PBEsol predicts that Ga2B3N4P [Imm2] has a mh* (harmonic average over directions) of 0.379 m_0.
PBE gives praseodymium cuprate (Pr₂CuO₄) [I4/mmm] a magnetization M of 0.50 μ_B/atom.
PBEsol predicts that rocksalt indium nitride (-2.25% biaxial strain in the (001) plane, other dimensions held) has a lowest q = 0 optical phonon frequency ν_opt (minus sign if imaginary) of 259.9 1/cm.
PBE gives Tl₂Y₂S₃O [Pm] (+2% biaxial strain in the (001) plane) an average volume per atom of 25.8 A^3/atom.
PBE predicts that CaPbTi₂O₆ [Pmm2] (on the lattice of SrPbTi2O6) has an average nearest-neighbor distance of 1.979 Å and an average distance from the Ca site to its 8 nearest neighbors of 2.552 Å.
PBE gives bütschliite K₂CaC₂O₆ a calculated electronic band gap of 4.35 eV.
PBEsol predicts that GeSb2Te4 [R-3m] has an average volume per atom of 28.9 A^3/atom.
PET-MAD-S 1.6+D3(BJ) (machine-learned potential) predicts that calcium hydride (CaH₂) [P4₂/nmc] (at 16 GPa) has a H − H(P42/mnm) of -300.8 meV/atom.
r²SCAN predicts that Ta3TiSi8 [C222] (-2.4% uniaxial strain along [010]) has an average volume per atom of 14.3 A^3/atom.
LDA predicts that TiMoS4 [P-6m2] (remark: doubtful) has a density of states within about 0.2 eV of the Fermi energy of 0.199 states/eV per atom.
vdW-DF gives θ-TaN [P-6m2] (+2.4% uniaxial strain along [1-100], other dimensions held) (remark: without LO-TO splitting) a highest optical phonon frequency at Γ of 493 1/cm.
GLLB-SC gives TiZrS₄ [P3m1] (+1.5% uniaxial strain along [11-20]) a calculated minimum direct band gap of 1.024 eV.
PBEsol predicts that In₂Ga₂AlN₅ [R3m] has a density of 6.054 g/cm3, an average nearest-neighbor distance of 1.960 Å, an a of 3.296 Å, a cell parameter along the c axis of 40.77 Å and an average distance from the N site to its 4 nearest neighbors of 2.028 Å.
rigid-ion Morse (force field) gives GeSi₂O₆ [C222] (-1.5% biaxial strain in the (001) plane, other dimensions held) a strain energy of 5.705 meV/atom and an average in-plane stress (tensile positive) of -4.189 GPa.
MACE-MPA-0+D3(BJ) (machine-learned potential) gives ZnAl₂SnO₆ [P3̄m1] an E_f of -2.33 eV atom⁻¹.
PBEsol gives SnSi₄Ge₅ [I4̄] (+1% uniaxial strain along [100]) a calculated minimum direct band gap of 1.018 eV.
PBE predicts that ScSi₂TaO₈ [I4̄m2] has a CBM effective mass of 1.82 m_0.
PBE+D3(BJ) predicts that Bi₂Te [P4/nmm] has a density of 10.09 g/cm3, an average nearest-neighbor distance of 3.232 Å, an a of 3.919 Å, a cell parameter along the c axis of 11.70 Å and an average distance from the Bi site to its 4 nearest neighbors of 3.252 Å.
PBE gives W₂Co₂CS [Pmn2₁] (+2% uniaxial strain along [010]) a d_max from Co to its first coordination shell of 2.089 Å and an average transverse strain of -1.494 %.
LDA predicts that CdHgTe₂ [P3m1] (P3m1 order with 25% unlike pairs) (remark: doubtful: it includes the strain energy of another functional's geometry) has an E_f of -0.21 eV atom⁻¹.
PBEsol predicts that Cd₄ZnO₅ [R3̄m] has an average volume per atom of 12.4 A^3/atom.
PBEsol predicts that TiVO₄ [Pnc2] has a calculated electronic band gap of 0.00 eV.
LAK gives Ba₂ScTaO₆ [Pmm2] (-1% biaxial strain in the (010) plane) (remark: doubtful) a mh* (harmonic average over directions) of 1.673 m_0.
GW (G₀W₀@LDA) gives lead bromide (PbBr₂) [Cmce] (-0.5% biaxial strain in the (001) plane) a calculated electronic band gap of 3.77 eV. Measurements on unstrained PbBr2 (Pnma) find an optical gap of 3.97 eV (8 K, polarized reflectance).
PBE+D3(BJ) predicts that ScAgBr4 [P2/m] has a mh* (harmonic average over directions) of 1.009 m_0, a G_Hill of 6.94 GPa, a Hill Young's modulus EH of 18.30 GPa and a Poisson's ratio (Hill) of 0.318.
PBEsol predicts that Cd₄HgTe₅ [R3m] (+0.8% biaxial strain in the (0001) plane) has a (0001) out-of-plane strain of -0.660 %.
PBE gives 3C-aluminum nitride (+1.6% uniaxial strain along [111]) a strain energy of 3.410 meV/atom and an axial stress under uniaxial loading (tensile positive) of 6.430 GPa.
LDA predicts that ReMn₅Pt₂ [P4/mmm] has a density of states within about 0.2 eV of the Fermi energy of 0.774 states/eV per atom, a spin polarisation near the Fermi level of -9.68 % and a maximum local spin moment of 2.827 μ_B.
LAK predicts that ZrWN₂ [P6̄] has an average volume per atom of 12.1 A^3/atom.
PBEsol gives khatyrkite (Al₂Cu) an a of 5.996 Å, a cell parameter along the c axis of 4.832 Å, a density of 4.492 g/cm3 and an average nearest-neighbor distance of 2.511 Å. Experimentally, it has a = 6.062, c = 4.89 Å (tetragonal) and a density of 4.36 g/cm³ (θ).
rev-vdW-DF2 predicts that Ge₅SnN₈ [I4̄] has a CBM effective mass of 0.17 m_0.
PBEsol predicts that RbLi₆BiO₆ [R3̄m] has a calculated minimum direct band gap of 1.452 eV.